{"compound": "Ca3 O1 Si1", "space_group": "I4_1/a, no. 88", "method": "r2SCAN+rVV10", "volume [Å³ per atom]": 24.6, "lab value": "Ca3 O1 Si1 (Pnma): volume 20.98 Å³/atom (diffraction)"}
{"compound": "Al1 F31 Mg7 O1 Zn8", "space_group": "Cmm2, no. 35", "method": "r2SCAN+rVV10", "volume [Å³ per atom]": 11.0}
{"compound": "Ge4 Se4 Te3", "space_group": "P-1, no. 2", "system": "non-spin-polarized", "method": "r2SCAN+rVV10", "volume [Å³ per atom]": 28.9}
{"compound": "Hf1 O4 Ti1", "space_group": "P2/c, no. 13", "method": "r2SCAN+U", "volume [Å³ per atom]": 11.1}
{"compound": "Zn2Mo3O8", "space_group": "P63mc", "method": "r2SCAN+U", "volume [Å³ per atom]": 11.0, "lab value": "volume 11.00 Å³/atom (18 K, diffraction)"}
{"compound": "Te3 Tl5", "space_group": "I4/mcm, no. 140", "method": "r2SCAN+rVV10", "volume [Å³ per atom]": 31.7, "lab value": "volume 31.44 Å³/atom (diffraction)"}
{"compound": "Cu2Ga3Al3TeS9", "space_group": "P1", "method": "r2SCAN", "volume [Å³ per atom]": 21.1}
{"compound": "Ga3 I2 Pb1 Te3", "space_group": "P3m1, no. 156", "method": "r2SCAN+rVV10", "volume [Å³ per atom]": 33.7}
{"compound": "Re1 Se1 Te1", "space_group": "F-43m, no. 216", "method": "r2SCAN+rVV10", "volume [Å³ per atom]": 22.3}
{"compound": "Co1 Ge2 O6", "space_group": "P4_2/mnm, no. 136", "method": "r2SCAN+U", "volume [Å³ per atom]": 9.1}
{"compound": "Ni2 Sb1 Zr1", "space_group": "P6_3/mmc, no. 194", "method": "r2SCAN", "volume [Å³ per atom]": 15.8}
{"compound": "Cd7 Mg8 P32 Pd1 Si16", "space_group": "P-4, no. 81", "method": "r2SCANh", "volume [Å³ per atom]": 20.8}
{"compound": "Lu1 S3 Y1", "space_group": "Pnma, no. 62", "method": "r2SCAN+rVV10", "volume [Å³ per atom]": 22.4}
{"compound": "Rb2Ti2O5", "space_group": "P-43m", "method": "r2SCAN", "volume [Å³ per atom]": 20.8}
{"compound": "Ga1 O6 Rh2", "space_group": "P4_2/mnm, no. 136", "method": "r2SCAN", "volume [Å³ per atom]": 10.2}
{"compound": "MoGaGe", "space_group": "Fdd2", "method": "r2SCAN", "volume [Å³ per atom]": 15.1}
{"compound": "Mo2 Pd1", "space_group": "C2/m, no. 12", "method": "r2SCAN", "volume [Å³ per atom]": 15.4}
{"compound": "Ba3 O14", "space_group": "Cmmm, no. 65", "method": "PBEsol", "volume [Å³ per atom]": 14.4}
{"compound": "Al1 Ge5 La5 Th1", "space_group": "P2_1/m, no. 11", "method": "PBEsol", "volume [Å³ per atom]": 26.0}
{"compound": "S1 Sn1", "space_group": "P2_13, no. 198", "method": "r2SCAN+rVV10", "volume [Å³ per atom]": 26.6, "lab value": "S1 Sn1 (Pnma): volume 24.54 Å³/atom (diffraction)"}
{"compound": "Cu2 Hf1 I6", "space_group": "P2_1/c, no. 14", "method": "r2SCAN+rVV10", "volume [Å³ per atom]": 35.7}
{"compound": "Ca1 N16 O24 U1 Zr22", "space_group": "Pm, no. 6", "method": "r2SCANh", "volume [Å³ per atom]": 14.4}
{"compound": "NaLiSnWN4", "space_group": "I-4", "method": "r2SCAN+rVV10", "volume [Å³ per atom]": 13.8}
{"compound": "Al1 Cd2 Li1 Te4", "space_group": "I-42m, no. 121", "method": "r2SCAN+rVV10", "volume [Å³ per atom]": 32.0}
{"compound": "Ag2 Cd2 P3 S9", "space_group": "R32, no. 155", "method": "HSE06", "volume [Å³ per atom]": 25.8}
{"compound": "Al1 Cd1 Ga1 Se4", "space_group": "I-4, no. 82", "method": "r2SCAN+rVV10", "volume [Å³ per atom]": 25.5}
{"compound": "Sc3Mn4Fe14In4Sn14", "space_group": "Cmmm", "method": "r2SCAN", "volume [Å³ per atom]": 17.4}
{"compound": "Cs12Ag5CuSnTa5Te20Se4", "space_group": "F222", "method": "r2SCAN+rVV10", "volume [Å³ per atom]": 39.0}
{"compound": "β-Mn-type Mo3Al2C", "method": "HSE06", "volume [Å³ per atom]": 13.2}
{"compound": "Ge2 Mg1 Rh2", "space_group": "P-3m1, no. 164", "method": "r2SCAN", "volume [Å³ per atom]": 16.1}
{"compound": "S31 Si16", "space_group": "P1, no. 1", "method": "r2SCAN+rVV10", "volume [Å³ per atom]": 21.9}
{"compound": "NaGaGe", "space_group": "P4/nmm", "method": "r2SCAN+rVV10", "volume [Å³ per atom]": 21.1}